First-principles data

With PET-OMat-S (machine-learned potential), we obtain for Sc$_2$HfNiCu$_2$Al$_3$ (space group Amm2) a V/N of 16.3 Å³/atom.
With OFR2, we obtain for Ti$_5$MoCu$_2$ (space group I4/mmm) (remark: doubtful: it includes the strain energy of another functional's geometry) a formation energy of -0.05 eV/atom.
With r2SCAN+D3(BJ), we obtain for Mo3ReS6Te2 (space group Imm2) (+1.5% biaxial strain in the (010) plane) a lattice constant a of 3.276 Å, a lattice parameter b of 25.66 Å, a lattice parameter c of 5.703 Å, a density ρ of 6.383 g/cm³, a mean nearest-neighbour (NN) spacing of 2.461 Å and a minimum first-shell distance around Re of 2.409 Å.
Calculations on TiPt$_2$Al$_5$ (space group I4/mmm) with DFT (PBEsol) yield a bulk modulus of 136 GPa.
With hybrid DFT (HSE06), we obtain for H$_4$MnAs$_3$NS$_6$ (space group R3) (biaxial ε$_∥$ = +2.25%, (0001) plane) a computed band gap of 3.07 eV. When unstrained H4MnAs3NS6 (R3) is measured, the band gap is 2.08 eV (optical absorption edge).
With DFT (r2SCAN), we obtain for LaGaB2O6 (space group R-3) a formation energy of -2.87 eV/atom.
With r2SCAN-L, we obtain for HgO (space group P3221) (-1.5% biaxial strain in the (10-10) plane) a conduction-band effective mass of 2.00 m₀.
With hybrid DFT (HSE06), we obtain for antifluorite Rb$_2$O (space group Fm$\bar{3}$m) (under 1.5 GPa pressure) a computed band gap of 2.83 eV.
With GLLB-SC, we obtain for MgCdZnTe$_3$ (space group P6$_3$mc) a conduction-band effective mass of 0.12 m₀.
Calculations on SiH$_4$ (space group I$\bar{4}$3m) (biaxial ε$_∥$ = -0.8%, (111) plane) with HSE06+D3 yield a density ρ of 0.769 g/cm³, a mean nearest-neighbour (NN) spacing of 1.480 Å, a minimum first-shell distance around H of 1.480 Å and a largest H–ligand distance in the first coordination shell of 1.481 Å.
Calculations on CoCuAs (space group F$\bar{4}$3m) with DFT (PBEsol) yield a density of states within about 0.2 eV of the Fermi energy of 0.872 states/eV per atom, a Fermi-surface average of v$_F$ of 4.299 10⁵ m/s, a G$_H$ of 32.51 GPa, a Young's modulus (Voigt–Reuss–Hill average) of 91.23 GPa, an elastic stiffness c11 of 180.2 GPa and an elastic stiffness c12 of 145.1 GPa.
With r2SCAN+D4, we obtain for C$_6$H$_8$N$_2$O$_2$ (space group P2$_1$/c) (remark: doubtful: the cell may not be fully relaxed) a conduction-band effective mass of 2.65 m₀.